When unstrained Sn2SiS4 (monoclinic, P21/c) is measured, the band gap is 2.0 eV. At the HSE06@PBE level, Sn$_2$SiS$_4$ in P2$_1$/c (+4.5% uniaxial strain along [010], other dimensions held) shows a calculated direct gap E$_g$,dir of 2.807 eV.
According to PBEsol, TiSnS$_2$Se$_2$ in C2/m (+3% uniaxial strain along [010]) has a DOS near E$_F$ (about ±0.2 eV) of 0.277 states/eV per atom.
At the SevenNet-0 (machine-learned potential) level, lanthanum yttrium aluminum oxide (LaYAl$_2$O$_6$) in I$\bar{4}$2m (+1.2% uniaxial strain along [110]) shows an atomic volume of 11 Å^3/atom.
At the MACE-MPA-0+D3(BJ) (machine-learned potential) level, rubidium lithium niobium oxide (RbLiNb$_2$O$_6$) in R3 shows a bulk elastic modulus of 38 GPa.
Measurements on LaCo2As2 (I4/mmm) find a volume of 17.21 Å³/atom (298 K, diffraction). At the PBEsol level, lanthanum cobalt arsenide (LaCo$_2$As$_2$) in I4/mmm shows an atomic volume of 17 Å^3/atom.
At the LDA level, Ge$_4$SSe$_2$Te in Pm (remark: doubtful: the k-points may have missed a band edge, or a crossing of bands) shows an effective mass of electrons of 0.27 m0.
At the LDA level, SiTi in Fm$\bar{3}$m (-0.5% biaxial strain in the (001) plane) shows a softest optical mode frequency at q = 0 (negative if unstable) of 417.0 cm-1.
At the vdW-DF-C09 level, GaBP2 in R3m shows a C13 of 48.71 GPa, a C33 of 270.2 GPa, a C44 of 69.72 GPa, a Hill-averaged Poisson ratio of 0.211, an empirically predicted hardness H$_V$ of 11.77 GPa and a polycrystalline P-wave velocity of 7.591 km s⁻¹.
At the HSE03 level, K$_3$Mo$_2$O$_7$I in P6$_3$/mmc shows a calculated E$_g$ of 3.6 eV.
At the r2SCAN level, VTe2 in Pa-3 shows a density ρ of 6.492 g/cc, a mean nearest-neighbour distance of 2.817 Å, an a-axis length of 6.791 Å and an average distance from the V site to its 6 nearest neighbors of 2.828 Å.
According to revPBE+D3, MgZn$_2$SeTe$_2$ in P3m1 has a bulk elastic modulus of 46 GPa.
According to PBE, HfO2 in P42/nmc (-0.5% biaxial strain in the (001) plane) has a ΔE vs. the undeformed cell of 1.101 meV atom⁻¹ and an average of the two in-plane principal stresses (tension taken as positive) of -2.895 GPa.